DFT results

compound & symmetry & case & theory & remark & result & measured \\
\hline
Hf4C2SiSn & No. 187 & - & DFT-PBEsol & - & lowest q = 0 optical phonon frequency ν_opt (minus sign if imaginary) 59.45 cm-1; phonon-limited in-plane resistivity ρ_ab at 300 K 16.50 micro-ohm cm; phonon contribution to the c-axis resistivity at 300 K 38.93 micro-ohm cm; EPC constant λ 0.326; electronic mean free path at T = 300 K 10.04 nm & - \\
In2Au & No. 225 & +1% biaxial strain parallel to (110), zero out-of-plane strain & DFT-HSE06 & - & lowest q = 0 optical phonon frequency ν_opt (minus sign if imaginary) 107.2 cm-1 & - \\
ScCuTe2 & No. 160 & - & evGW@r²SCAN & - & calculated band gap 1.17 eV & - \\
Ta2WCB2 & Amm2 & - & PET-MAD-S 1.6 (machine-learned potential) & doubtful: it relaxed to a cell whose proportions differ from the given one's by over 8%; without LO-TO splitting & top zone-centre optical mode 586 cm-1 & - \\
TiSrP2O8 & No. 12 & - & r²SCAN+D3(BJ) & - & ΔE_f -2.98 eV/atom & - \\
rutile niobium dioxide & No. 136 & same cell size and shape as MoO2 & DFT-r2SCAN & without LO-TO splitting & top zone-centre optical mode 659 cm-1 & - \\
WPt2Al & P4/mmm & on the lattice of WRh2Al & DFT-r2SCAN & - & average DOS within approximately ±0.2 eV of the Fermi level 0.664 states/eV per atom; mean carrier speed at the Fermi energy 4.168 10⁵ m/s & - \\
SnLa2MgO6 & No. 148 & uniaxial strain ∥ [0001]: +2.4%, transverse dimensions constant & PET-OMAD-S+D3(BJ) (machine-learned potential) & - & lowest q = 0 optical phonon frequency ν_opt (minus sign if imaginary) 41.43 cm-1 & - \\
AgAlTe2 & P-4m2 & - & SG4 & doubtful & mean clamped-ion dielectric constant 9.517; directionally averaged long-wavelength refractive index 3.085 & - \\
GaPtRh2 & No. 123 & - & DFT-PBEsol & - & atomic volume 14.0 A^3/atom & - \\
SnZrTiS6 & No. 8 & (001)-plane biaxial strain: -0.8% & DFT (LDA) & - & calculated lowest direct bandgap 0.571 eV & - \\
InIrZrMg & No. 216 & +3% [110] uniaxial strain & DFT-PBEsol & doubtful & mean clamped-ion dielectric constant 20.81; directionally averaged long-wavelength refractive index 4.562 & - \\
WNbS2Se2 & P-6m2 & on the lattice of WVS2Se2 & HSE06+D3(BJ) & - & average DOS within approximately ±0.2 eV of the Fermi level 0.362 states/eV per atom & - \\
W2CuNi & P4/mmm & - & DFT-PBEsol & without LO-TO splitting & top zone-centre optical mode 249 cm-1 & - \\
WMgS4 & No. 13 & (100)-plane biaxial strain: -3% & PBE0 & - & calculated lowest direct bandgap 1.340 eV & - \\
WTeCl4 & No. 2 & - & r²SCAN+D3(BJ)-ATM & - & calculated lowest direct bandgap 0.984 eV & - \\
SrBaRbO6I & No. 146 & - & DFT-PBEsol & - & calculated lowest direct bandgap 2.328 eV & - \\
tetragonal diiron boride & - & - & DFT-r2SCAN & - & lowest q = 0 optical phonon frequency ν_opt (minus sign if imaginary) -145.3 cm-1 & - \\
MoV2O8 & No. 35 & (001)-plane biaxial strain: +2% & DFT-r2SCAN & doubtful: two programs disagree under PBEsol & unit cell dimension c 4.021 Å; minimum first-shell distance around V 1.584 Å; strain along the (001) plane normal -2.970 % & MoV2O8 (Cmm2): a = 3.62, b = 19.4, c = 4.13 Å (diffraction, on the paper's own axes) \\
ZnMg3Se2Te2 & No. 5 & - & PBEsol+D3(BJ) & doubtful: it includes the strain energy of another functional's geometry & enthalpy of mixing ΔH_mix from the I-42d end members Zn2SeTe and Mg2SeTe 8.316 meV per atom & - \\
SnGe & No. 166 & (0001)-plane biaxial strain: -2% & GAM & - & atomic volume 31.4 A^3/atom & - \\
SnMoO4 & No. 198 & - & DFT-PBEsol & without LO-TO splitting & top zone-centre optical mode 915 cm-1 & SnMoO4 (P213): highest zone-centre phonon = 911 cm⁻¹ (nanostructure, Raman) \\
BiAuCu2Se4 & No. 121 & - & DFT-PBEsol & - & calculated band gap 0.00 eV & - \\
TiHfAu & P4/nmm & - & DFT-HSE06 & - & average DOS within approximately ±0.2 eV of the Fermi level 0.578 states/eV per atom & - \\
Al2In2P3As & No. 35 & - & PET-OMat-S+D3(BJ) (machine-learned potential) & - & atomic volume 23.3 A^3/atom & - \\
AlAgScLi & No. 216 & - & DFT-r2SCAN & - & lowest q = 0 optical phonon frequency ν_opt (minus sign if imaginary) 179.0 cm-1 & - \\
SnCuPdLu & No. 216 & - & DFT-HSE06 & - & average DOS within approximately ±0.2 eV of the Fermi level 0.238 states/eV per atom; mean carrier speed at the Fermi energy 7.850 10⁵ m/s; Voigt–Reuss–Hill shear modulus 31.29 GPa; VRH Young's modulus 85.66 GPa; C11 129.2 GPa; C12 98.77 GPa & - \\
Zn5CdS4Se2 & No. 156 & [11-20], [1-100] shear strain component = +1.12% & WC & - & calculated band gap 0.83 eV & - \\
AgYSi & No. 186 & - & DFT-PBEsol & - & C33 121.8 GPa; C44 67.34 GPa; free-carrier plasma energy averaged over all directions 1.933 eV; basal-plane Drude plasma energy ħω_p 2.167 eV; c-axis unscreened plasma energy 1.349 eV; mean ρ_0 × λ over crystal directions 63.84 10⁻¹⁶ Ω m² & - \\
GaAu2BaGe & No. 119 & (110)-plane biaxial strain: -1.5% & SevenNet-0 (machine-learned potential) & - & lowest q = 0 optical phonon frequency ν_opt (minus sign if imaginary) 44.20 cm-1 & - \\
Ir2FeTa & No. 119 & - & optB88-vdW & not the ground state; doubtful: it includes the strain energy of another functional's geometry & ΔE_f -0.39 eV/atom & - \\
TiWSiC3 & No. 156 & - & DFT-r2SCAN & - & lowest q = 0 optical phonon frequency ν_opt (minus sign if imaginary) 81.41 cm-1 & - \\